formula & space group & system & measured & functional & remark & result \\
\hline
AgZn₄Te₄Br & R3m, no. 160 & - & - & HSE06 & - & calculated least direct gap 1.94 eV \\
rhombohedral double perovskite Ba₂BiSbO₆ & - & - & - & r²SCAN & - & hole mass in the heaviest direction 0.82 mₑ; holes' distance to the next band at their edge 1.16 eV; electrons' least distance to the next band, among the states near their edge 2.29 eV; holes' least distance to the next band, among the states near their edge 1.07 eV; mean mass of the heavier carrier 0.81 mₑ; ratio of the heavier carrier's mean mass to the lighter one's 2.17 \\
LaRhIn₅ & P4/mmm, no. 123 & element: In & - & PBEsol, harmonic & - & lowest optical phonon at Γ (negative if imaginary) by PBEsol 65 cm⁻¹; highest phonon at Γ without the LO shift by PBEsol 185 cm⁻¹; lowest phonon among the waves that double the cell (negative if imaginary) by PBEsol 32 cm⁻¹; most imaginary phonon (negative, or 0 if there is none) by PBEsol 0 cm⁻¹; top of the phonon spectrum by PBEsol 187 cm⁻¹; mean phonon frequency by PBEsol 112 cm⁻¹ \\
Ga₄GeSiTe₂ & I-4, no. 82 & - & - & r²SCAN & - & formation energy -0.22 eV per atom \\
ZrSe₂S & P2₁/m, no. 11 & - & - & HSE06+D3 & - & volume 21.6 Å³ per atom \\
Li₂HfO₃ & C2/m, no. 12 & - & - & r2SCAN+rVV10 & - & volume 10.0 Å³ per atom \\
TlCu₂I₃ & Cmcm, no. 63 & - & - & r2SCAN+rVV10 & - & density-of-states mass of the electrons 0.49 mₑ; electron mass in the lightest direction 0.26 mₑ; electron mass in the heaviest direction 0.34 mₑ; electrons' distance to the next band at their edge 0.72 eV; density-of-states mass of the holes 1.26 mₑ; hole mass in the lightest direction 0.51 mₑ \\
K4SeS & R-3m & - & - & an independent-particle absorption spectrum (r2SCAN, shifted to HSE06's gap) & - & birefringence at 589 nm 0.001; refractive index at 589 nm 1.86; calculated height of the onset of absorption above the band gap 0.20 eV \\
TlCuMnS₂ & I-4m2, no. 119 & - & - & r²SCAN & - & electron effective mass 0.39 electron masses \\
Mg₃B₂ & P6₃/mmc, no. 194 & - & - & r²SCAN & - & magnetic moment 0.00 μB per atom \\
PbGe₂S₃ & Ama2, no. 40 & - & - & vdW-DF3-opt2 & - & density 5.45 g/cm³; energy above competing phases 39 meV/atom \\
TbH4 & I4/mmm & - & - & r²SCAN & 4f moments left out & magnetic moment 0.00 μB per atom \\
Tl₂GeI₄ & P2₁2₁2, no. 18 & - & - & r²SCAN & - & formation energy -0.55 eV per atom \\
K₃AgCl₄ & Pmm2, no. 25 & - & - & r²SCAN & - & volume 28.6 Å³ per atom \\
Li₃Ge & Fm-3m, no. 225 & - & - & r2SCAN, from the optical spectrum & - & plasma energy of the free electrons 5.97 eV \\
RbNa₂PO₄ & I-42m, no. 121 & - & - & r2SCAN+rVV10 & - & density 3.29 g/cm³; energy above competing phases 3 meV/atom; cohesive energy 4.66 eV/atom \\
Ba(SH)₂ & P-1, no. 2 & - & - & r2SCAN+rVV10 & - & magnetic moment 0.00 μB per atom \\
Ag2PbZnS4 & I-4 & - & - & HSE06 & - & calculated band gap 0.65 eV \\
Ge₃SbTe₄I & P3m1, no. 156 & gap: own, wavelength: 589, thickness: 500 & - & r2SCAN+rVV10 with independent particles and r2SCAN+rVV10's gap & - & electronic permittivity by independent particles 36.70 \\
Zn₂AlSbN₄ & Pc, no. 7 & - & - & r²SCAN & - & volume 12.2 Å³ per atom \\
Cs₃Ge₃BrCl₈ & Cm, no. 8 & - & - & r2SCAN+rVV10 & - & volume 31.3 Å³ per atom \\
Li2MgIrGe & R3m & - & - & PBE with spin-orbit coupling & - & mean spin splitting at the Fermi level in PBE 216 meV \\
Zr(SeO₃)₂ & P2₁, no. 4 & - & - & r²SCAN & - & largest coupling of a longitudinal thickness vibration 13.9 %; largest longitudinal piezoelectric stress coefficient 0.76 C/m²; largest transverse coefficient e31,f of a clamped film 0.55 C/m²; hydrostatic piezoelectric coefficient 39.4 pC/N; largest coupling of a shear thickness vibration 18.0 % \\
CaAu₄Zn₂ & I4/mmm, no. 139 & - & - & PBEsol & - & phonon-limited resistivity at 300 K 13.6 μΩ cm \\
LiAg₂ & I4/mmm, no. 139 & - & - & PBEsol & - & resistivity at 300 K of a square wire 8 nm wide 11.2 μΩ cm \\
L12 TiRh₃ & - & - & - & r2SCAN, for the best-conducting or the mean polarisation & - & energy of the lowest plasmon for the best-conducting or the mean polarisation 9.71 eV \\
BaRh₂P₂ & I4/mmm, no. 139 & - & superconducting temperature 1 K (by resistivity and heat capacity, on single crystals) & isotropic Eliashberg theory in PBEsol & - & superconducting temperature by isotropic Eliashberg theory 1.0 K \\
Pd2BiSb & P-6m2 & - & - & PBEsol & - & logarithmic mean energy of the phonons that couple 8.2 meV; London penetration depth without defects 35 nm; coherence length without defects 1199 nm; product of λ and the phonons' mean square energy 56 meV² \\
HgBr₂ & Cmc2₁, no. 36 & - & formation enthalpy -0.5852 eV/atom (298 K) & r2SCAN+D4 & - & formation energy -0.56 eV per atom \\
IrPS & P2₁3, no. 198 & - & - & HSE06 & - & calculated band gap 2.71 eV \\
Mg₂ScTaO₆ & R32, no. 155 & - & - & HSE06 & - & calculated least direct gap 5.32 eV \\
RbZnSF & P63mc & - & - & r²SCAN & - & magnetic moment 0.00 μB per atom \\